Calculated properties

[PET-OMat-S (machine-learned potential)] rhombohedral CaB₂PtO₆ (R3̄): Hill shear modulus = 47.81 GPa, polycrystalline Young's modulus (Hill) = 126.7 GPa, elastic stiffness constant C11 = 252.3 GPa, elastic stiffness constant C12 = 97.37 GPa, elastic stiffness constant C13 = 83.76 GPa, elastic stiffness constant C33 = 124.0 GPa
[DFT-PBEsol] tetragonal Cd₂HgSeTe₂ (I4̄m2) (remark: doubtful): Hill shear modulus = 13.07 GPa, polycrystalline Young's modulus (Hill) = 35.74 GPa, elastic stiffness constant C11 = 65.96 GPa, elastic stiffness constant C12 = 31.21 GPa, elastic stiffness constant C13 = 38.89 GPa, elastic stiffness constant C33 = 53.77 GPa
[SevenNet-l3i5+D3(BJ) (machine-learned potential)] monoclinic ordered Hf₀.₅Ti₀.₅F₄ (P2): Hill shear modulus = 9.18 GPa, polycrystalline Young's modulus (Hill) = 22.84 GPa, νH = 0.245
[PET-OMat-S (machine-learned potential)] monoclinic In₃Ga₃N₄As₂ (Cm): Hill shear modulus = 35.58 GPa, polycrystalline Young's modulus (Hill) = 93.47 GPa
[SevenNet-l3i5 (machine-learned potential)] tetragonal Li₂LuCl₅ (I4/m): Hill shear modulus = 9.80 GPa, polycrystalline Young's modulus (Hill) = 25.24 GPa, elastic stiffness constant C11 = 41.41 GPa, elastic stiffness constant C12 = -0.03 GPa, elastic stiffness constant C13 = 9.90 GPa, elastic stiffness constant C33 = 63.26 GPa
[WC] Li3As (P63/mmc), on the lattice of Li3P: Hill shear modulus = 37.48 GPa, polycrystalline Young's modulus (Hill) = 89.38 GPa, elastic stiffness constant C11 = 119.7 GPa, elastic stiffness constant C12 = 29.75 GPa, elastic stiffness constant C13 = 6.41 GPa
[SevenNet-l3i5 (machine-learned potential)] monoclinic TaNbVSi₆ (P2): Hill shear modulus = 68.61 GPa, polycrystalline Young's modulus (Hill) = 183.2 GPa
[PET-MAD-S 1.6+D3(BJ) (machine-learned potential)] trigonal CdZnAsI (P3m1): Hill shear modulus = 16.20 GPa, polycrystalline Young's modulus (Hill) = 41.87 GPa, elastic stiffness constant C11 = 76.97 GPa, elastic stiffness constant C12 = 30.02 GPa, elastic stiffness constant C13 = 11.16 GPa, elastic stiffness constant C33 = 53.85 GPa
[MACE-MPA-0 (machine-learned potential)] GaInAsSb (P3m1): Hill shear modulus = 23.15 GPa, polycrystalline Young's modulus (Hill) = 59.86 GPa, elastic stiffness constant C11 = 79.07 GPa, elastic stiffness constant C12 = 36.39 GPa, elastic stiffness constant C13 = 25.56 GPa, elastic stiffness constant C33 = 101.4 GPa
[SevenNet-l3i5 (machine-learned potential)] monoclinic GaAl₂Sb₂As (Cm): Hill shear modulus = 20.56 GPa, polycrystalline Young's modulus (Hill) = 54.43 GPa
[MACE-MPA-0 (machine-learned potential)] orthorhombic ScTaO₄ (scandium tantalate) (Cmmm): Hill shear modulus = 89.82 GPa, polycrystalline Young's modulus (Hill) = 232.3 GPa, νH = 0.293, longitudinal sound velocity vl (polycrystalline) = 6.824 km s⁻¹, transverse wave speed cT in a polycrystalline solid = 3.691 km s⁻¹, ΘD (elastic) = 533.2 K
[PET-OMat-S (machine-learned potential)] BaTaO3 (Pm-3m): Hill shear modulus = 83.22 GPa, polycrystalline Young's modulus (Hill) = 215.3 GPa, elastic stiffness constant C11 = 329.9 GPa, elastic stiffness constant C12 = 95.69 GPa, elastic stiffness constant C44 = 66.04 GPa, νH = 0.293
[PET-OMat-S (machine-learned potential)] HfZrSi3Ge (Cm): Hill shear modulus = 74.15 GPa, polycrystalline Young's modulus (Hill) = 183.6 GPa, νH = 0.238, longitudinal sound velocity vl (polycrystalline) = 5.579 km s⁻¹, transverse wave speed cT in a polycrystalline solid = 3.271 km s⁻¹, ΘD (elastic) = 419.6 K
[PET-MAD-S 1.6 (machine-learned potential)] cubic germanium monotelluride: Hill shear modulus = 37.46 GPa, polycrystalline Young's modulus (Hill) = 89.64 GPa, elastic stiffness constant C11 = 147.1 GPa, elastic stiffness constant C12 = 0.29 GPa, elastic stiffness constant C44 = 23.03 GPa, νH = 0.197; vs measured: GeTe (R3m): shear modulus 23.4 GPa (ultrasonic pulse-echo time of flight), Young's modulus 50.9 GPa (resonant ultrasound spectroscopy at room temperature), Poisson's ratio 0.27 (resonant ultrasound spectroscopy at room temperature)
[PET-MAD-S 1.6 (machine-learned potential)] germanium-III: Hill shear modulus = 42.20 GPa, polycrystalline Young's modulus (Hill) = 101.3 GPa, E − E_lonsdaleite = 185.3 meV per atom, νH = 0.200, empirical-model Hv = 6.372 GPa, longitudinal sound velocity vl (polycrystalline) = 4.412 km s⁻¹; vs measured: Ge (Fd-3m): shear modulus 54.5 GPa (isotropic aggregate from single-crystal elastic data), Young's modulus 130 GPa, Poisson's ratio 0.207 (isotropic average of measured elastic constants), longitudinal speed of sound 5.32 km/s; Ge (diamond, Fd-3m): Knoop hardness 780 kgf/mm² (300 K)
[MACE-MPA-0 (machine-learned potential)] tetragonal FeCu (I4₁/amd): Hill shear modulus = 55.49 GPa, polycrystalline Young's modulus (Hill) = 148.2 GPa, elastic stiffness constant C11 = 180.7 GPa, elastic stiffness constant C12 = 131.3 GPa, elastic stiffness constant C13 = 134.6 GPa, elastic stiffness constant C33 = 189.7 GPa